Na3LuF6 (space group P21/c)
functional: r2SCAN, of the electrons alone, at long wavelengths
n: 1.432
refractive index anisotropy (Δn): 0.012

potassium dititanate (space group C2/m)
functional: r2SCAN, of the electrons alone
n: 1.835
refractive index anisotropy (Δn): 0.110

magnesium molybdate (space group Cmcm)
functional: LDA, of the electrons alone
n: 1.870
refractive index anisotropy (Δn): 0.040
measured: MgMoO4 (C2/m): refractive index = 1.82 (powder, at 589 nm, least principal value, grain immersion in white light)

magnesium hexafluorogermanate (space group R-3)
functional: r2SCAN, of the electrons alone, at long wavelengths
n: 1.414
refractive index anisotropy (Δn): 0.003

BaGa2SnSe6 (barium gallium tin selenide) (space group P1)
functional: r2SCAN, of the electrons alone, at long wavelengths
n: 2.535
refractive index anisotropy (Δn): 0.152

Zr5Ba5Ge2S19 (space group C2/m)
functional: r2SCAN, of the electrons alone, at long wavelengths
n: 2.802
refractive index anisotropy (Δn): 0.073

Sc3IF8 (space group P4/mmm)
functional: r2SCAN, of the electrons alone, at long wavelengths
n: 1.597
refractive index anisotropy (Δn): 0.101

AuScO2 (gold scandium oxide) (space group R-3m)
functional: r2SCAN, of the electrons alone, at long wavelengths
n: 2.574
refractive index anisotropy (Δn): 0.269

Ca5Ti2Sb6 (space group Pbam)
functional: r2SCAN, of the electrons alone, at long wavelengths
n: 3.458
refractive index anisotropy (Δn): 0.275

Li2SiN2 (space group I-42d)
functional: r2SCAN, of the electrons alone, at long wavelengths
n: 1.994
refractive index anisotropy (Δn): 0.040

AlNaSiS4 (space group I-4)
functional: r2SCAN, of the electrons alone, at long wavelengths
n: 1.912
refractive index anisotropy (Δn): 0.261

cesium tetrafluoroborate (space group P4/nbm)
functional: r2SCAN, of the electrons alone, at long wavelengths
n: 1.374
refractive index anisotropy (Δn): 0.004
measured: CsBF4 (orthorhombic, Pnma): refractive index = 1.35 (single value listed)

H3O5LiSe (space group Cc)
functional: r2SCAN, of the electrons alone, at long wavelengths
n: 1.516
refractive index anisotropy (Δn): 0.039

titanium dioxide (space group Pnma)
functional: r2SCAN, of the electrons alone, at long wavelengths
n: 2.585
refractive index anisotropy (Δn): 0.169
measured: TiO2 (phase not stated): refractive index = 2.71; TiO2 (rutile, P42/mnm): size of the birefringence = 0.287 (visible)

TiPN3 (space group Cc)
functional: r2SCAN, of the electrons alone, at long wavelengths
n: 2.334
refractive index anisotropy (Δn): 0.186

TlCsCO3 (space group P3m1)
functional: r2SCAN, of the electrons alone, at long wavelengths
n: 1.771
refractive index anisotropy (Δn): 0.224

AlLiSiS4 (space group I-4)
functional: r2SCAN, of the electrons alone, at long wavelengths
n: 2.057
refractive index anisotropy (Δn): 0.026

NaCdVO4 (sodium cadmium vanadium oxide) (space group Cmcm)
functional: r2SCAN, of the electrons alone, at long wavelengths
n: 1.905
refractive index anisotropy (Δn): 0.060

PtGeSe (space group P213)
functional: r2SCAN, of the electrons alone, at long wavelengths
n: 4.496
refractive index anisotropy (Δn): 0.000

ordered LiI0.4Br0.6 (space group I4/mmm)
functional: r2SCAN, of the electrons alone, at long wavelengths
n: 1.850
refractive index anisotropy (Δn): 0.022

TlNbO4 (thallium niobium oxide) (space group P2/c)
functional: r2SCAN, of the electrons alone, at long wavelengths
n: 2.420
refractive index anisotropy (Δn): 0.174

strontium tellurite (space group P21/m)
functional: r2SCAN, of the electrons alone, at long wavelengths
n: 1.984
refractive index anisotropy (Δn): 0.290

La2BeO4 (lanthanum beryllium oxide) (space group Pnma)
functional: r2SCAN, of the electrons alone, at long wavelengths
n: 1.933
refractive index anisotropy (Δn): 0.011

zinc zirconate (space group R3c)
functional: r2SCAN, of the electrons alone, at long wavelengths
n: 2.141
refractive index anisotropy (Δn): 0.037

Hf3HF11 (space group Ibam)
functional: r2SCAN, of the electrons alone, at long wavelengths
n: 1.794
refractive index anisotropy (Δn): 0.428

Rb4Ba5W7O28 (space group P-4)
functional: r2SCAN, of the electrons alone, at long wavelengths
n: 1.729
refractive index anisotropy (Δn): 0.005

monoclinic Na3YCl6 (space group P21/c)
functional: r2SCAN, of the electrons alone, at long wavelengths
n: 1.627
refractive index anisotropy (Δn): 0.010

HgV2O6 (space group C2/m)
functional: r2SCAN, of the electrons alone, at long wavelengths
n: 2.233
refractive index anisotropy (Δn): 0.236

VO2F (space group Cc)
functional: r2SCAN, of the electrons alone, at long wavelengths
n: 2.186
refractive index anisotropy (Δn): 0.482

lithium metagermanate (space group Cmc21)
functional: r2SCAN, of the electrons alone, at long wavelengths
n: 1.691
refractive index anisotropy (Δn): 0.035
measured: refractive index = 1.7 (at 589 nm)

Er4Hf3O12 (erbium hafnium oxide) (space group P-1)
functional: r2SCAN, of the electrons alone, at long wavelengths
n: 2.019
refractive index anisotropy (Δn): 0.047

PbLi2GeO4 (space group I-42m)
functional: r2SCAN, of the electrons alone, at long wavelengths
n: 2.086
refractive index anisotropy (Δn): 0.017